Na2CuBP2 in Ibam was studied in r2SCAN+rVV10, where its net spin moment equals 0.00 Bohr magnetons per atom.
Within r2SCAN+U, VCl2 (vanadous chloride) in Fd-3m is found to have a mean atomic volume of 22.5 Å^3/atom.
Within r2SCAN+rVV10, Pb6As2S11 in P-3 is found to have a net spin moment of 0.00 Bohr magnetons per atom.
Within hybrid DFT (HSE06), Tl2Zn3Se4 (thallium zinc selenide) in Ibam is found to have a calculated band gap of 1.89 eV.
Within hybrid DFT (HSE06), SnCl2 (tin dichloride) in Cm is found to have a calculated minimum direct energy gap of 3.85 eV. In experiments on SnCl2 (Pnma), the band gap is 3.9 eV (300 K, diffuse reflectance).
Within r2SCAN+U, Rb2CrI4Br in I4mm (remark: the magnetic order is undecided) is found to have a maximum on-site magnetic moment of 2.94 μ_B, a saturation magnetization of 0.10 T and a min(E_non-FM) − E_FM of 0.0 meV per magnetic atom.
Within DFT (PBE), PbAuF8 (lead gold fluoride) in C2/m is found to have a net spin moment of 0.00 Bohr magnetons per atom.
SrCrO4 (strontium chromate(VI)) in P6222 was studied in r2SCAN+U, where its mean atomic volume equals 18.4 Å^3/atom. In the lab, SrCrO4 (P21/c) shows a volume of 14.26 Å³/atom (diffraction).